First-principles data

## antifluorite magnesium methanide
HSE06 results
theoretical energy gap: 1.4 eV

## double perovskite Sr₂CaMoO₆
DD-r2SCANH with spin-orbit coupling results
theoretical energy gap: 4.6 eV
experimental value: optical gap = 2.7 eV (at room temperature, from the onset of optical absorption)

## LuMg₂TaO₆ (Cm)
HSE06 results
theoretical energy gap: 5.3 eV

## MgHAsO₄ (Pm)
r2SCAN results
theoretical energy gap: 2.9 eV